Simulation summary

We ran DFT (r2SCAN) on WCo2Ni [I-4m2, tetragonal] and found that its volume per atom is 11.7 A^3/atom.
We ran WC on NiAs-type PdTe (shear strain of +2.25% between the [1-100] and [0001] directions) and found that its theoretical E_gap is 0.00 eV. Measurements on unstrained PdTe (P63/mmc) find a band gap of 0 eV (a metal, no gap).
We ran AM05 on rock-salt KH and found that its GH is 10.23 GPa, its Young's modulus E in the Hill approximation is 24.39 GPa, its elastic modulus C11 is 27.00 GPa, its elastic modulus C12 is 6.26 GPa and its elastic modulus C44 is 10.14 GPa.
We ran r2SCAN+D3(BJ) on Zr4Ta4TeSe3 [I4mm] (remark: doubtful) and found that its elastic modulus C12 is 27.86 GPa.
We ran hybrid DFT (HSE06) on Mg3ZnAl2P2N8 [P1, triclinic] and found that its enthalpy of formation is -1.01 eV atom⁻¹.
When HfPd2Te3Se3 [P3m1, trigonal] (constrained to the PtPd2Te3Se3 lattice) is calculated with DFT (PBEsol), the theoretical E_gap is 0.00 eV.
When ScPd2Ga4 [R-3m] is calculated with DFT (PBEsol) (remark: without LO-TO splitting), the highest optical phonon frequency at Γ is 263 1/cm.
When Nb2ZrTaW4Si4 [Amm2, orthorhombic] is calculated with DFT (PBEsol), the enthalpy of formation is -0.42 eV atom⁻¹.